Within DFT-PBEsol, Ta2Nb2AsP3 (#8) ((010) biaxial strain, ε = +1.2%) is found to have a volume per atom of 16.1 Å^3/atom.

Ce3HfO8 (#123) was studied in PBE+U, where its calculated band gap Eg equals 2.17 eV.

lanthanum lutetium oxide (#156) was studied in B3LYP, where its calculated band gap Eg equals 6.14 eV. Measurements on LaLuO3 (perovskite, Pnma) find an optical gap of 5.6 eV.

Within HSE06@PBE, ordered Al2S1.5Se1.5 (#10) (ε_[100] = -0.75%, uniaxial) is found to have a calculated band gap Eg of 1.29 eV.

Within DFT-PBE, CuBiF4 (#65) is found to have a ΔHf of -1.79 eV per atom.

Ti8CN3 (#21) ((001) biaxial strain, ε = +1.2%) was studied in GFN1-xTB (tight binding), where its E_strained − E_unstrained equals 3.125 meV per atom and its average in-plane normal stress (+ tensile, − compressive) equals 3.131 GPa.

Within DFT-PBE, hafnium orthosilicate (#166) ((0001) biaxial strain, ε = -1.5%) is found to have a strain component in the direction normal to (0001) of 1.786 %.

GaAl5As6 (#25) was studied in DFT-r2SCAN (remark: doubtful), where its conduction-band effective mass equals 0.33 m_e.

InLiO (#123) (at 10 GPa) was studied in DFT-PBE, where its density of states N(E) averaged over approximately EF ± 0.2 eV equals 0.125 states/eV per atom.

Within DFT-PBEsol, Zn7S5Se2 (I-4m2) is found to have a volume per atom of 20.1 Å^3/atom.

Within DFT-PBE, marcasite-type ruthenium diphosphide (#58) is found to have a volume per atom of 14.7 Å^3/atom. In the lab, it shows a volume of 14.42 Å³/atom (diffraction).

Within DFT (LDA), ordered W0.5Mo0.5N (#156) ((0001) biaxial strain, ε = +1%) is found to have a density of states N(E) averaged over approximately EF ± 0.2 eV of 0.343 states/eV per atom, an E_strained − E_unstrained of 4.551 meV per atom and an average in-plane normal stress (+ tensile, − compressive) of 7.684 GPa.